Compound; Space group; System; Method; Remark; Result; lab value
BaIn2O4; P21/m; -; MACE-MPA-0 (machine-learned potential); -; average volume per atom 16 Å3/atom; BaIn2O4 (P21/c): volume = 14.68 Å³/atom (diffraction)
tetragonal Ga₂NAs; P4̄m2, No. 115; -; GGA-PBEsol; -; lowest zone-center optical phonon frequency (negative if imaginary) 104.3 1/cm; -
orthorhombic Ag₇Cu; Fmmm, No. 69; -; r²SCAN; -; electronic density of states near the Fermi level (within about 0.2 eV) 0.262 states/eV per atom; -
orthorhombic AsN₂F₅; Immm, No. 71; -; rVV10; -; E_f -1.5 eV atom⁻¹; -
cubic Ba₃Y; Fm3̄m, No. 225; -; rMS-RPBEl; -; "electronic density of states near the Fermi level (within about 0.2 eV) 1.368 states/eV per atom; average electron speed at the Fermi level 2.645 10⁵ m/s"; -
orthorhombic Li₂SnO₃; Cmc2₁, No. 36; -; GGA-PBEsol; -; "polycrystalline transverse sound velocity 2.575 km s⁻¹; θD from the mean sound velocity 374.7 K"; -
rhombohedral Cd₂Mg₃S₂Te₃; R3m, No. 160; -; HSE; -; calculated minimum direct energy gap 1.493 eV; -
tetragonal YScAg₂; P4/mmm, No. 123; -; r²SCAN; -; intrinsic resistivity at 300 K 22 micro-ohm cm; -
orthorhombic TiWMo₂Si₈; Pmmm, No. 47; -; GGA-PBEsol; -; average volume per atom 13 Å3/atom; -
rhombohedral Ti₂GaN; R3̄m, No. 166; -; HISS; -; calculated VBM–CBM gap 0.0 eV; -
tetragonal Rb₂SF₄Br₂; I4/mmm, No. 139; -; r²SCAN; without LO-TO splitting; highest phonon wavenumber at q = 0 (without LO–TO splitting) 484 1/cm; -
monoclinic Sn₃PbGe₂Si₂; C2, No. 5; -; r²SCAN; -; "average nearest-neighbor distance around Sn (CN = 4) 2.723 Å; average nearest-neighbor distance around Pb (CN = 4) 2.804 Å"; -
Na2TiCrS4; P2/m; -; GGA-PBEsol; "doubtful; without LO-TO splitting"; highest phonon wavenumber at q = 0 (without LO–TO splitting) 368 1/cm; -
L12 YAl₃; -; -; r²SCAN; without LO-TO splitting; highest phonon wavenumber at q = 0 (without LO–TO splitting) 304 1/cm; -
rhombohedral Ba₃La₄O₉; R32, No. 155; -; r²SCAN; -; directionally averaged hole effective mass (harmonic mean) 2.302 m₀; -
monoclinic Sr₂Sc₂O₂S₃; C2/m, No. 12; -; GGA-PBEsol; -; incompressibility 58 GPa; -
cubic MnIr₇; Fm3̄m, No. 225; -; PBEsol+SOC; not the ground state; net magnetization 0.3 μ_B/atom; -
CuAlF5; Immm; -; HSE; -; "calculated density 3.821 g/cm3; mean distance to the closest neighbouring atom 1.804 Å; a-axis lattice constant 3.562 Å; unit cell dimension b 6.203 Å; lattice parameter c 7.300 Å; average Cu-site bond length (2 nearest neighbors) 1.848 Å"; -
IrNiCuAl3; P4mm; -; MACE-MPA-0 (machine-learned potential); -; average volume per atom 13 Å3/atom; -
tetragonal BaRhSnGe₂; I4mm, No. 107; -; HSE; -; electronic density of states near the Fermi level (within about 0.2 eV) 0.298 states/eV per atom; -
D022 VNi₃; -; +0.8% uniaxial deformation along [001]; GGA-PBEsol; -; average volume per atom 11 Å3/atom; unstrained VNi3 (I4/mmm): volume = 11.31 Å³/atom (diffraction)
trigonal ZrSn₂S₄Se₂; P3m1, No. 156; -3% uniaxial deformation along [112̄0]; r2SCAN+D3(BJ); -; calculated minimum direct energy gap 1.231 eV; -
B5P2AsBi2; C2; at 5 GPa; DFT-LDA; -; average volume per atom 14 Å3/atom; -
GaAl3As3Sb; Cm; -1% biaxial strain in the (100) plane; HSE; -; "maximum first-shell bond length around aluminum 2.642 Å; ε⊥ (normal to the (100) plane) 0.493 %"; -